Calculated properties

crystal & symmetry & method & volume per atom [Å³ per atom] & lab value \\
\hline
Ti(CO3)2 & P-3 & r2SCAN & 11.0 & - \\
neodymium yttrium aluminum oxide Nd₃YAl₄O₁₂ & R3̄c & HSE06 & 10.4 & - \\
yttrium manganese iron oxide Y₄MnFe₇O₂₀ & P2 & r2SCAN+U & 11.2 & - \\
copper platinum oxide CuPt₃O₄ & Pm3̄n & r2SCAN & 11.5 & - \\
Nb₁₂TlInSi₄C₆ & P6̄ & r2SCAN & 14.6 & - \\
Sr₈Hf₃Ge₅O₂₄ & I4/mmm & r2SCAN & 12.0 & - \\
La₈ScTi₃Ru₄O₂₄ & P1̄ & r2SCAN & 12.5 & - \\
Ba4CuAsS3 & P63/mmc & r2SCAN & 30.4 & - \\
palladium arsenide Pd₃As & P4₂/n & HSE06 & 15.2 & - \\
CsTa₈Si₂Te₈ & P422 & r2SCAN+rVV10 & 27.3 & - \\
Dy₁₅Mg₂I₁₅Cl₃₂ & P1 & optB86b-vdW & 33.5 & - \\
PtGe2Te2I2Cl2 & P-3m1 & rev-vdW-DF2 & 29.3 & - \\
copper gallium oxide CuGa₃O₆ & Cm & r2SCAN+U & 10.4 & - \\
lithium zirconate (Li₂ZrO₃) & C2/c & r2SCAN & 10.3 & - \\
molybdenum oxytetrafluoride (MoOF₄) & P2₁/c & r2SCAN+rVV10 & 14.0 & volume = 15.25 Å³/atom (diffraction) \\
manganese zinc carbide Mn₃ZnC & Pm3̄m & r2SCAN & 12.5 & - \\